Cr2SiO4 (Fddd, no. 70) / HSE06 hybrid DFT / computed VBM–CBM gap 4.10 eV
Hf3ZnN (Cmcm, no. 63) / r2SCAN meta-GGA / computed VBM–CBM gap 0.00 eV
I-Cu2WS4 (I-42m) / HSE06 hybrid DFT / computed VBM–CBM gap 2.34 eV [measured: optical gap 2.1 eV (roughly, at an unstated temperature, by diffuse reflectance, on a powder)]
Ba7VO2(O2)7 (Cm, no. 8) / PBE0 / computed VBM–CBM gap 3.88 eV
SbSe (Cmce, no. 64) / HSE06 hybrid DFT / computed VBM–CBM gap 0.61 eV
ScCuIn2 (I4/mmm, no. 139) / r2SCAN meta-GGA / computed VBM–CBM gap 0.00 eV
SiTeS (P2_1/c, no. 14) / HSE06 hybrid DFT / computed VBM–CBM gap 2.37 eV
Pr3AsS5Cl2 (Cc, no. 9) / HSE06 hybrid DFT (remark: 4f levels left out) / computed VBM–CBM gap 3.13 eV